At the PET-OMAD-S (machine-learned potential) level, a neutral C vacancy in ZrNbCN (space group P4/mmm) (under +3.6% of biaxial strain in the (001) plane (on the ordered crystal's own axes), 32-atom cell, from the pure elements) shows a defect formation energy of 0.19 eV.
According to PBE+D3(BJ), a substitutional zinc atom in black arsenic (1 in 24) has a substitution energy of 0.73 eV.
According to DFT (LDA), substitutional germanium on the manganese site in manganese thiophosphate (MnPS3) (space group C2/m) (1 in 6) has a total magnetic moment per cell of 5 μB and a largest on-site spin moment of 4.299 μB.
At the DFT-PBEsol level, MnP-type nickel monosilicide shows a unit-cell parameter a of 5.095 Å, a unit-cell edge length b of 3.367 Å and a c-axis length of 5.502 Å. In experiments on it, a = 5.18, b = 3.34, c = 5.62 Å (diffraction, on the paper's own axes).
According to DFT-r2SCAN, a (110) surface slab of indium monoarsenide (InAs) (about 11 Å thick, with N for the outermost As) has a workfunction of 4.65 eV.
According to DFT-PBEsol, the B1 cadmium monoxide (001) surface (11.8 Å film) has a surface energy of 0.69 J m-2. Measurements on CdO (Fm-3m) find a mean surface energy of 0.5 J/m² (rough surface enthalpy from heat of dissolution of powder, heat of solution calorimetry).
According to DFT-r2SCAN, the Li3Cl2I (110) surface (space group I4/mmm) (13.7 Å film) has a theoretical band gap Eg of 5.52 eV.
According to DFT-r2SCAN, CaGe (space group Cmcm) has a theoretical band gap Eg of 0.00 eV.
At the HSE06@PBE level, the (010) surface of Si2GeN4 (space group P21/m) (5.9 Å film) shows an E_vac − E_CBM of 4.09 eV.
At the DFT-PBEsol level, the stage-1 LiC6 (10-10) surface (11.2 Å film) shows a workfunction of 5.57 eV.
At the DFT-PBEsol level, InGaAl2Sb2As2 (space group Pm) shows a mean nearest-neighbour (NN) distance of antimony for a coordination number of 4 of 2.667 Å and a mean nearest-neighbour (NN) distance of arsenic for a coordination number of 4 of 2.544 Å.
At the PET-OMat-S (machine-learned potential) level, the (110) surface of WMo2 (space group I4/mmm) (4.4 Å film) shows a surface energy of 2.79 J m-2.
At the DFT-PBE level, the ZrTi3VN5 (110) surface (space group I4mm) (4.3 Å film) shows a DOS near EF (about ±0.2 eV) of 0.621 states/eV per atom, a spin polarisation in the vicinity of the Fermi level of 12.94 % and a largest on-site spin moment of 0.381 μB.
At the DFT-PBE level, a neutral missing silicon atom in C54 titanium disilicide (36-atom cell) shows an avg. 1NN radial relaxation around the defect (+ outward, − inward) of -0.025 Å and a greatest distance moved by any host atom of 0.110 Å.
At the DFT-PBEsol level, a neutral Al-on-Ga antisite in In2Ga2Al3P7 (space group I-4m2) (28-atom cell) shows an avg. 1NN radial relaxation around the defect (+ outward, − inward) of 0.004 Å and a greatest distance moved by any host atom of 0.005 Å.
According to DFT (LDA), Th2Se3S3 (space group Pm) has an enthalpy of formation of -1.48 eV/atom.
At the DFT-PBE level, a (100) surface slab of cobalt monoaluminide (CoAl) (about 8 Å thick (on the ordered crystal's own axes), with Si for the outermost Al) shows an average nearest-neighbor distance ⟨dNN⟩ of 2.403 Å, a thickness t measured between outermost atomic centres of 6.464 Å and a shortest interatomic distance between a substituted site and the remainder of the film of 2.387 Å.
According to revPBE, wurtzite aluminum monophosphide (space group P63mc) has a GH of 45.39 GPa, a VRH Young's modulus of 114.5 GPa, an elastic stiffness constant C11 of 146.4 GPa, an elastic stiffness constant C12 of 53.37 GPa, an elastic stiffness constant C13 of 38.77 GPa and an elastic stiffness constant C33 of 164.1 GPa.
According to DFT (LDA), the CdAs (001) surface (space group Pbca) (8.2 Å film) (remark: doubtful: it includes the strain energy of another functional's geometry) has a surface energy of 0.53 J m-2.
At the DFT-PBE level, the (100) surface of TaNbAsP (space group Imm2) (6.7 Å film) shows a DOS near EF (about ±0.2 eV) of 0.506 states/eV per atom.
At the DFT-PBEsol level, the (11-20) surface of InBP2 (space group P3m1) (7.2 Å film) shows an ionization potential of 4.84 eV.
At the optB88-vdW level, hafnium(IV) silicate (HfSiO4) (space group Cmmm) shows a theoretical maximum bandgap in the neighbourhood of the Fermi energy of 1.805 eV and a theoretical ε(lowest unoccupied) − ε(highest occupied) of 1.805 eV. In experiments on HfSiO4 (amorphous), the band gap is 6.0 eV.
According to DFT-PBEsol, a two-dimensional (2D) nanosheet of Sn2Ge2S5Se3 has an average nearest-neighbor distance ⟨dNN⟩ of 2.483 Å, a thickness t measured between outermost atomic centres of 3.283 Å, a unit-cell parameter a of 3.586 Å, a unit-cell edge length b of 12.41 Å, a mean nearest-neighbour (NN) distance of tin for a coordination number of 6 of 2.594 Å and a mean nearest-neighbour (NN) distance of germanium for a coordination number of 6 of 2.491 Å.
At the DFT (LDA) level, neutral antisite antimony on the selenium sublattice (site 2 of 4) in Bi3Sb3Se4S2 (space group P3m1) (36-atom cell, from the pure elements) (remark: doubtful: it includes the strain energy of another functional's geometry) shows a defect formation energy of 1.00 eV.
According to MACE-MPA-0 (machine-learned potential), the (010) surface of BeVMn (space group Ama2) (11.6 Å film) has a surface energy of 2.55 J m-2.
At the DFT-PBE level, substitutional tantalum on the tungsten site in IrWO5 (space group Amm2) (1 in 4) shows a unit-cell parameter a of 3.790 Å, a unit-cell edge length b of 3.949 Å, a c-axis length of 12.53 Å, a ⟨d⟩ from the doped site to its 6 NNs of 1.992 Å and a lattice volume change on a per-atom basis of 0.679 %.
At the DFT-PBEsol level, a neutral missing arsenic atom (site 2 of 6) in InGaAlAs3 (space group Pm) (24-atom cell) shows an avg. 1NN radial relaxation around the defect (+ outward, − inward) of -0.172 Å and a greatest distance moved by any host atom of 0.871 Å.
According to DFT-r2SCAN, the Sc2TiSiO7 (010) surface (space group Cm) (8.7 Å film) has an E_vac − E_CBM of 2.24 eV.
According to DFT-PBEsol, In2Ga2MgCdO8 (space group Pm) has a volume per atom of 12.3 Å^3/atom.
At the DFT-PBEsol level, substitutional phosphorus on the selenium site (site 2 of 4) in NbW3S4Se4 (space group P3m1) (8.33% P) shows a DOS near EF (about ±0.4 eV) of 0.223 states/eV per atom.
According to rVV10, a two-dimensional (2D) nanosheet of nickel dibromide (NiBr2) (space group R-3m) (3 layers) has a total magnetic moment per atom of 0.67 μB/atom.
According to MACE-MPA-0 (machine-learned potential), HfMoN2 (space group P-6m2) (remark: doubtful: it relaxed to a cell whose proportions differ from the given one's by over 8%) has a lowest zone-center optical phonon frequency (negative if imaginary) of -70.94 cm⁻¹.